First-principles data

Crystal  Symmetry  experiment  Method  Result
Ca2FeAuN  P4/mmm  -  r²SCAN  calculated band gap with spin-orbit coupling 0.00 eV
In2 Ir1 O6  Pnnm, no. 58  -  r²SCAN  largest spin moment within a sphere 1.05 μB; best other order less best altermagnet -73 meV per magnetic atom
Co1 Ru2 Zr3  P4/mmm, no. 123  -  r²SCAN  mean interband ε2 from 800 to 2500 nm 26
Al2 Ca1 Si2  P-3m1, no. 164  -  r²SCAN  interband ε2 (0.5 eV) 0.75; interband ε2 (0.75 eV) 0.19; interband ε2 (1 eV) 0.10; interband ε2 (1.25 eV) 1.0; interband ε2 (1.5 eV) 5.7; interband ε2 (2 eV) 8.4
TiNi3Al2  P-3m1  -  r²SCAN  mean Bader basin volume (Ti) 9.3 Å³; mean Bader basin volume (Ni) 17.0 Å³; mean Bader basin volume (Al) 6.6 Å³
Rh4Zn3Sn  R-3m  -  r²SCAN  shear modulus 82.8 GPa; Young's modulus 217 GPa; Poisson ratio 0.31; density 10.7 g/cm³; hydrostatic bulk modulus 192 GPa; universal anisotropy index 0.35
O12 P3 Sn1 V2  C2, no. 5  -  r2SCAN+U  electron mass (along b) 8.9 m_e; electron mass (at 6° from the normal to the ab plane) 11 m_e
Ba3Mn2NbO9  C2/m  -  HSE06  calculated band gap 1.8 eV
Sr2NiAl4Ge2  I4/mmm  -  r²SCAN  formation energy -0.6 eV per atom
Al1 Ca2 Si1  Amm2, no. 38  -  r²SCAN  wavelength (dip in reflectance) 500 nm; reflectance (dip in reflectance) 36 %
TiNbMn2  Fm-3m  -  r²SCAN  interband ε2 (3 eV) 31; interband ε2 (5 eV) 16
Ir3 V1 Zr2  P6_3/mmc, no. 194  -  r²SCAN  colour CIELAB (L*) 82; colour CIELAB (a*) 2; colour CIELAB (b*) 1; colour CIELAB (C*) 2
Ga1 Ir1  C2/m, no. 12  Ga1 Ir1 (Pm-3m): volume 13.55 Å³/atom (diffraction)  r²SCAN  volume 14 Å³ per atom
Fe1 Mo4 O15 Sr5  P1, no. 1  -  r2SCAN+U  elastic constant (C11) 273 GPa; elastic constant (C12) 114 GPa; elastic constant (C13) 109 GPa; elastic constant (C22) 276 GPa; elastic constant (C23) 121 GPa; elastic constant (C33) 281 GPa
Cr1 Nb1 O4  P2/c, no. 13  -  r2SCAN+U  mean spins with what they induce (Cr) 3 μB
Fe2 H9 Rb3  P6_3/mmc, no. 194  -  r²SCAN  field gradient Vzz (Fe) 5.04 ×10²¹ V/m²; field gradient's asymmetry (Fe) 0.84